Calculated properties

1. Na3HF2 (C2/m), (001) surface, 12.7 Å film: PET-MAD-S 1.6 (machine-learned potential) E_surf 0.5 J m-2
2. A-type lanthanum oxide(0001) surface, thickness t = 6.2 Å: r²SCAN VBM depth below vacuum 5.8 eV
3. FeCo2(0001) surface (#164), thickness t = 18.5 Å: PBE E_surf 2.2 J m-2
4. SrCaTe2(110) surface (#123), thickness t = 16.2 Å: HSE06@PBE calculated bandgap energy 2.6 eV
5. Hf2GaSb3 (#115), neutral B_i defect, 24-atom host supercell: PBEsol greatest distance moved by any host atom 0.285 Å
6. KCo2In9 (P6/mmm): PBE ΔEf -0.1 eV atom⁻¹
7. antiferrodistortive strontium titanate: PBEsol mean atomic volume 12 Å³/atom; vs lab value: volume = 11.84 Å³/atom (diffraction)
8. TaNb2C3 (#139), neutral Vac_C defect (next to 5 Nb and 1 Ta), 30-atom host supercell: SCAN electronic density of states near the Fermi level (within about 0.4 eV) 0.357 states/eV per atom
9. rock-salt yttrium bismuthide(001) surface (#225), thickness t = 9.5 Å: PBE E_surf 0.5 J m-2
10. WC-type niobium nitride (#187): LDA (VWN) electronic density of states near the Fermi level (within about 0.4 eV) 0.137 states/eV per atom
11. ScTaGa2As2 (F222), (110) surface, 6.6 Å film: PBEsol electronic density of states near the Fermi level (within about 0.2 eV) 0.369 states/eV per atom
12. Sn2S2SeTe (P3m1), under -2% of biaxial strain in the (0001) plane (on the ordered crystal's own axes): LDA electronic density of states near the Fermi level (within about 0.4 eV) 0.263 states/eV per atom